Within PBEsol, Tl3ErV2O8 (space group P-3m1, no. 164) is found to have a volume of 16.5 Å³ per atom. Within r2SCAN+D3(BJ), TiMo3S6Te2 (space group P3m1, no. 156) (biaxially strained by -1.6% in the (0001) plane) is found to have a volume of 19.3 Å³ per atom. Within r2SCAN+rVV10, CuPt4Ni3 (space group I4/mmm, no. 139) is found to have a volume of 13.1 Å³ per atom. In2Al5As6Sb (space group R3m, no. 160) was studied in MACE-MPA-0 (machine-learned potential), where its volume equals 25.7 Å³ per atom. Within PET-MAD-S 1.6 (machine-learned potential), ZrS (space group P4/nmm) (-3% biaxial strain in the (110) plane) (remark: doubtful: it relaxed to a cell whose proportions differ from the given one's by over 8%) is found to have a volume of 17.7 Å³ per atom. Measurements on unstrained ZrS (P4/nmm) find a volume of 19.88 Å³/atom (diffraction). Within N12, Cu2ZnGeTe4 (space group I-42m, no. 121) (biaxially strained by -0.5% in the (110) plane) is found to have a volume of 26.7 Å³ per atom. Within rev-vdW-DF2, NbMoTe4 (space group P-3m1, no. 164) is found to have a volume of 25.9 Å³ per atom. Within PBEsol, TiZnSn (space group P63/mmc) is found to have a volume of 17.4 Å³ per atom.